DFT results

compound  space group  system  functional  remark  result  observed
ordered In0.5Ga0.5N  P3m1  -1.2% uniaxial strain along [1-100]  GFN1-xTB (tight binding)  -  volume 14.9 Å³/atom  -
La2NiS4  I4/mmm  -3% uniaxial strain along [001], other dimensions held  DFT-PBE  -  density of states within about 0.2 eV of the Fermi level 0.699 states/eV per atom; spin polarisation near the Fermi level -52.33 %; largest spin moment on one atom 0.703 μB; energy relative to the unstrained cell 6.991 meV/atom; uniaxial stress, positive in tension -3.348 GPa  -
MoReS2Se2  -  2D sheet, +0.5% biaxial strain in its plane  PBE+SOC  -  calculated band gap 0.00 eV  -
zinc-blende SiGe  F-43m  -  DFT-PBEsol  -  calculated band gap 0.52 eV  Si0.5Ge0.5 (alloy, amorphous): optical gap = 1.43 eV (film, hydrogenated a-Si,Ge:H, about 50 at.% Ge, magnetron sputtered, Tauc plot)
ordered Al0.25In0.75As  P-43m  -  DFT (r2SCAN)  without LO-TO splitting  highest zone-center phonon frequency 328 cm-1  -
Mo2Se3Te  P3m1  -1.2% biaxial strain in the (0001) plane  HSE06@PBE  -  calculated band gap 1.04 eV  Mo2Se3Te (alloy, P63/mmc): optical gap = 1.42 eV (1 layer, photoluminescence peak)
LiPt7  Fm-3m  -  DFT-PBE  -  formation energy -0.25 eV/atom  -
ordered Ge0.25Sn0.75O  P4mm  on the lattice of CdSn3O4  rVV10  -  calculated smallest direct gap 1.397 eV  -